Compound; Space group; Case; Functional; Remark; Result; experimental value
WN; Pnma, No. 62; -; PBEsol; -; compression modulus 396 GPa; WN (P-6m2): bulk modulus 342 GPa (powder, hydrostatic volume compression)
Cd3Hg5O8; P1; at 6 GPa; HSE06+D3(BJ); -; calculated minimum direct energy gap 1.542 eV; -
Ca2ScMoO6; C2/m, No. 12; -; PBEsol; -; heat of formation -2.94 eV/atom; -
GaBAs2; R3m, No. 160; -; BEEF-vdW; doubtful: the gap is so narrow that the bands may be crossed or inverted; calculated minimum direct energy gap 0.095 eV; -
Ir3CuAl4; I4/mmm, No. 139; I4/mmm ordering, 50% unlike pairs; vdW-DF-C09; doubtful: it includes the strain energy of another functional's geometry; energy relative to the P4/mmm ordering -2.031 meV atom⁻¹; -
Hf2ZrV3N6; P-62m, No. 189; -; r2SCAN; -; "crystal density 9.214 g/cm³; average nearest-neighbour interatomic distance 2.148 Å; unit-cell parameter a 5.073 Å; c lattice constant 5.538 Å; mean distance d_avg of the 6 nearest atoms from the V site 2.116 Å"; -
ZrS5; Cmcm, No. 63; -; r2SCAN+D3(BJ); -; "unit-cell parameter a 3.504 Å; b lattice parameter 13.15 Å; c lattice constant 11.57 Å; crystal density 3.135 g/cm³; average nearest-neighbour interatomic distance 2.305 Å"; -
Si4Ge3Sn; Pmm2; +3% biaxial strain in the (010) plane; r2SCAN; -; "unit-cell parameter a 4.122 Å; b lattice parameter 7.926 Å; c lattice constant 5.824 Å; crystal density 3.918 g/cm³; average nearest-neighbour interatomic distance 2.449 Å; shortest Sn–neighbor distance in the first coordination shell 2.595 Å"; -
MnOsSi2; P21, No. 4; -; PBEsol; -; average volume per atom 12.3 Å^3/atom; -
PbMoF6; P312, No. 149; -1.5% uniaxial strain parallel to [0001]; sX-LDA; -; magnetic moment per atom 0.25 μB per atom; -
Ti2MoN3; Immm; at 6 GPa; r2SCAN; -; average volume per atom 9.5 Å^3/atom; -
CsNa2TaSe3O; Cm, No. 8; under 2 GPa pressure; HSE06; -; calculated E_gap 3.56 eV; -
Ba2Au5Sb2As; P-4m2, No. 115; -; r2SCAN; doubtful; DOS within ~0.2 eV of EF 0.267 states/eV per atom; -
PdSiTe; Pca21, No. 29; biaxial ε∥ = +2%, (100) plane; r2SCAN; -; "longest Te–X distance (X = first-shell neighbor) 2.890 Å; εzz (z normal to the (100) plane) -1.113 %"; -
ScNiGa; P-62m, No. 189; -1.5% uniaxial strain parallel to [1-100]; PBEsol; -; average volume per atom 15.0 Å^3/atom; -
ZrCo5NiGe6; Cmm2, No. 35; ε_biax = +2% in the (010) plane, all other strains zero; MACE-MPA-0 (machine-learned potential); -; "strain energy 13.44 meV atom⁻¹; average of the two in-plane principal stresses (tension taken as positive) 7.530 GPa"; -
Co5Cu3; R-3m, No. 166; -; PET-OMat-S (machine-learned potential); -; average volume per atom 11.2 Å^3/atom; -
V2CrMn; Fm-3m, No. 225; -; PBEsol; -; compression modulus 252 GPa; -
GePbC; Ima2; at 9 GPa; WC; -; calculated E_gap 0.00 eV; -
Fe2Ni7; P-62m, No. 189; -; r2SCAN-L; doubtful: it includes the strain energy of another functional's geometry; heat of formation 0.00 eV/atom; -
Ti4N3; I4/mmm, No. 139; under 5 GPa pressure; GFN1-xTB (tight binding); -; average volume per atom 10.3 Å^3/atom; -
Co3Al2; P4/mmm, No. 123; biaxial ε∥ = +1.5%, (001) plane; SevenNet-0 (machine-learned potential); -; average volume per atom 11.7 Å^3/atom; -
La2Y3LuO9; P3m1, No. 156; -1.2% uniaxial strain parallel to [0001]; PBEsol; -; calculated E_gap 3.93 eV; -
TiCo4Ga3; I4/mmm; at 9 GPa; PBEsol; -; "DOS within ~0.2 eV of EF 0.688 states/eV per atom; near-EF spin polarization 25.62 %; largest atomic spin magnetic moment 0.239 μ_B"; -